Computed values

[DFT-PBEsol] copper nickel indium antimonide Cu3Ni3In2Sb2 (space group Pmm2, no. 25), -2.4% biaxial strain in the (001) plane: maximum first-shell In–neighbour separation r_max = 2.897 Å, out-of-plane strain normal to (001) = 2.751 %
[EAM (force field)] FePtNi6 (space group P4/mmm): elastic stiffness coefficient c44 = 116.4 GPa, Poisson's ratio (Hill) = 0.331, isotropic aggregate V_P = 5.006 km s⁻¹, transverse elastic wave velocity in the polycrystal = 2.519 km s⁻¹, Debye temperature derived from elastic moduli = 376.0 K
[MACE-MPA-0 (machine-learned potential)] barium titanium oxide Ba4Ti3O10 (space group Cmce, no. 64), +2.4% uniaxial strain along [010]: E_strain = 4.081 meV atom⁻¹, σ (uniaxial, tension positive) = 3.693 GPa
[DFT (LDA)] ferroelectric LiTaO3: volume per atom = 10.2 Å³ per atom; vs experiment: volume = 10.56 Å³/atom (diffraction)
[DFT-PBEsol] sodium indium oxide NaInO2 (space group R-3m, no. 166), -2% uniaxial strain along [11-20]: c-axis lattice parameter = 16.46 Å, mass density = 5.715 g/cm³, mean nearest-neighbour distance = 2.251 Å, shortest In–neighbor distance in the first coordination shell = 2.195 Å, maximum first-shell In–neighbour separation r_max = 2.222 Å, avg. transverse strain ε_T = 0.521 %; vs experiment: unstrained NaInO2 (CsCl2I type, R-3m): a = 3.235, c = 16.35 Å
[SevenNet-0 (machine-learned potential)] SiGe3C4 (space group P-43m), +1% uniaxial strain along [001]: E_strain = 0.712 meV atom⁻¹, σ (uniaxial, tension positive) = 1.941 GPa
[PET-OMat-S (machine-learned potential)] NiAs-type ScTe (space group P63/mmc), +2% biaxial strain in the (0001) plane (remark: without LO-TO splitting): top zone-centre optical mode = 218 cm^-1
[SevenNet-0 (machine-learned potential)] Hg2Cd2S3Se (space group P3m1, no. 156), -1.5% biaxial strain in the (11-20) plane, other dimensions held: E_strain = 4.137 meV atom⁻¹, mean biaxial stress (tension positive) = -1.653 GPa